According to DFT-PBEsol, Au2CuIn (P3m1) (remark: doubtful) has a DOS near EF (about ±0.2 eV) of 0.250 states/eV per atom.
According to DFT-PBE, Ti (titanium) (Fm-3m) (-0.8% biaxial strain parallel to (111)) has a DOS near EF (about ±0.2 eV) of 1.707 states/eV per atom, an average Fermi velocity of 3.408 10⁵ m/s, a direction-averaged Drude plasma frequency of 5.813 eV, an ωp (basal plane) of 5.784 eV, a ħω_p,c of 5.871 eV and a bulk resistivity × MFP, directional mean of 5.434 10⁻¹⁶ Ω m². Measurements on unstrained Ti (P63/mmc) find a plasma energy of 2.52 eV (Drude fit by eye to infrared optical constants).
According to DFT-PBEsol, wurtzite AlN (P63mc) (-1% biaxial strain in the (0001) plane) has a Hill-averaged shear modulus GH of 121.3 GPa, an aggregate Young's modulus Y (VRH) of 305.9 GPa, an elastic constant C11 of 398.2 GPa, an elastic constant C12 of 150.3 GPa and an elastic constant C13 of 108.9 GPa. Experimentally, unstrained AlN (P63mc) has a shear modulus of 130 GPa, a Young's modulus of 310 GPa (ceramic, 99.8% pure) and a C12 of 149 GPa. Experimentally, unstrained AlN (wurtzite, P63mc) has a C11 of 402.5 GPa and a C13 of 100 GPa (300 K).
At the DFT-PBEsol level, Rb2PtC2 (P-3m1) (+1.5% biaxial strain parallel to (0001)) shows a lattice parameter a of 5.431 Å, a c-axis length of 5.185 Å, a density ρ of 4.891 g/cm^3, an average distance from each atom to its closest neighbor of 2.174 Å, a shortest Pt–X distance (X in the first shell) of 1.953 Å and a longest Pt bond length in the first coordination shell of 1.953 Å. Experimentally, unstrained Rb2PtC2 (P-3m1) has a = 5.369, c = 5.224 Å (diffraction).
At the DFT-PBEsol level, β-silicon carbide (+2.4% axial strain along [110] at fixed cross-section) shows an average distance from each atom to its closest neighbor of 1.895 Å, a shortest Si–X distance (X in the first shell) of 1.895 Å and a longest Si bond length in the first coordination shell of 1.915 Å.
According to HSE06@PBE, YPS4 (I-4) has a calculated lowest direct band-gap energy E_dir of 3.217 eV.
At the DFT-r2SCAN level, δ′-NbN (P63/mmc) (+2% biaxial strain in the (0001) plane) shows an electrical resistivity at 300 K of 19.0 micro-ohm cm. As measured, unstrained NbN (fcc, Fm-3m) has a resistivity of 78 μΩ cm.
According to DFT-PBEsol, PtCuAl2 (P4/mmm) has an E_form of -0.61 eV/atom.
At the HSE06@PBE level, KYS2 (R-3m) shows a calculated energy gap of 3.35 eV. When KYS2 (R-3m) is measured, the band gap is 4.01 eV (doped, band edge in photoluminescence excitation).
According to SCAN, rock-salt cadmium oxide has a DOS near EF (about ±0.2 eV) of 0.015 states/eV per atom.
According to optB88-vdW, CuTaW2 (P4mm) has a DOS near EF (about ±0.2 eV) of 0.480 states/eV per atom and an average Fermi velocity of 3.835 10⁵ m/s.
According to HSE06@PBE, scheelite-type BaMoO4 (I41/a) (at 3 GPa) has a calculated energy gap of 5.83 eV. Measurements on BaMoO4 (scheelite, I41/a) at ambient pressure find an optical gap of 4.5 eV (powder, ball-milled 5 h at 500 rpm, crystallite size 24 nm, UV-Vis absorption).
According to DFT (LDA), wurtzite BeO (P63mc) has a V/N of 6.6 A^3/atom. In the lab, it shows a volume of 6.90 Å³/atom (diffraction).
According to DFT-r2SCAN, ZrCu2In (Fm-3m) has a DOS near EF (about ±0.2 eV) of 0.315 states/eV per atom and an average Fermi velocity of 7.298 10⁵ m/s.
According to DFT-PBEsol, NaLi3I4 (Pm-3m) has a density ρ of 4.127 g/cm^3, an average distance from each atom to its closest neighbor of 3.027 Å, a lattice parameter a of 6.054 Å, an average distance from Na to its 6 nearest neighbors of 3.027 Å and an average distance from Li to its 6 nearest neighbors of 3.027 Å.
At the AM05+SOC level, zinc-blende cadmium telluride shows a V/N of 34.8 A^3/atom. Experiment gives it a volume of 34.01 Å³/atom (diffraction).
According to PET-OMAD-S (machine-learned potential), CsCl-type LaIn (Pm-3m) has an elastic constant C11 of 37.70 GPa, an elastic constant C12 of 56.83 GPa and an elastic constant C44 of 28.60 GPa.
According to DFT-r2SCAN, zinc-blende aluminum phosphide has a hole conductivity effective mass (directional harmonic mean) of 0.366 m_e.
At the DFT-PBEsol level, Rb2PtSi2 (P-3m1) shows a Hill-averaged shear modulus GH of 8.73 GPa, an aggregate Young's modulus Y (VRH) of 23.25 GPa, an elastic constant C11 of 18.55 GPa, an elastic constant C12 of 12.29 GPa, an elastic constant C13 of 2.14 GPa and an elastic constant C33 of 213.3 GPa.
At the PET-OMAD-S (machine-learned potential) level, Ti2CN (P4/mmm) shows a V/N of 9.5 A^3/atom.
According to DFT-PBEsol, Ru3Ir (Pm-3m) has a V/N of 13.5 A^3/atom.
According to DFT-PBEsol, AlNbCO (P3m1) (on the lattice of AlNbCN) has a ρ0λ within the basal plane of 35.54 10⁻¹⁶ Ω m² and a ρ0λ along c of 26.87 10⁻¹⁶ Ω m².
According to vdW-DF-cx, Zr2HfCN2 (I4/mmm) has a V/N of 12.1 A^3/atom.
At the DFT-r2SCAN level, hcp lutetium (+1% biaxial strain parallel to (0001)) (remark: without LO-TO splitting) shows a highest phonon wavenumber at q = 0 (without LO–TO splitting) of 129 cm⁻¹.
At the DFT (LDA) level, CdAg2S2 (P-3m1) (remark: doubtful) shows a DOS near EF (about ±0.2 eV) of 0.039 states/eV per atom.
At the r²SCAN+rVV10 level, LiBGeO4 (I-4) (-0.8% biaxial strain in the (001) plane) shows a CBM effective mass of 0.58 m_e.
According to DFT-r2SCAN, LuH2 (lutetium dihydride) (Fm-3m) (lattice fixed to that of ScH2) has an e-ph coupling constant of 0.289 and an electron mean free path at room temperature of 12.19 nm.
At the DFT-PBE level, InAl3P4 (P-43m) shows a V/N of 22.1 A^3/atom.
According to DFT (LDA), rock-salt tantalum carbide (at 16 gigapascals) (remark: without LO-TO splitting) has a highest phonon wavenumber at q = 0 (without LO–TO splitting) of 613 cm⁻¹.
According to PBE0@PBE, rock-salt strontium telluride (Fm-3m) ((110) in-plane biaxial strain of +2.4%, no out-of-plane cell relaxation) has a calculated energy gap of 3.14 eV. Experiment gives unstrained SrTe (Fm-3m) a smallest direct gap of 3.6 eV (optical spectroscopy).
According to PBE0, AlPSe4 (I-4) has a calculated lowest direct band-gap energy E_dir of 3.243 eV.
According to DFT-PBEsol, half-Heusler TiCoSb (F-43m) (+1.2% biaxial strain in the (001) plane) has an E_strained − E_unstrained of 4.314 meV/atom and a mean in-plane stress (negative in compression) of 3.656 GPa.